Ge3Sn (P-4m2) by DFT-PBEsol → ΔHf 0.0 eV per atom
Cd3In2GaSb3S3 (Cm, monoclinic) by MACE-MPA-0 (machine-learned potential) → cell volume per atom 30 Å³ per atom
NbAuZn (Cmcm, orthorhombic) by DFT-PBEsol → calculated band gap Eg 0.0 eV
Sc2GaN3 (Immm, orthorhombic) by DFT (LDA) → calculated band gap Eg 0.7 eV
SeO2 (Ama2) by DFT-PBEsol → cell volume per atom 15 Å³ per atom; vs expt.: SeO2 (P42/mbc): volume = 14.58 Å³/atom (139 K, diffraction)
Ag2Br3Cl (Pm) by rVV10 → ΔHf -0.5 eV per atom
LaSbS2F2 (Pmn21, orthorhombic), (001) biaxial strain, ε = +0.75% by DFT-PBEsol (remark: without LO-TO splitting) → highest optical phonon frequency at Γ 362 1/cm
TiNb2V2N5 (P3m1, trigonal) by DFT (LDA) (remark: doubtful: it includes the strain energy of another functional's geometry) → ΔHf -1.6 eV per atom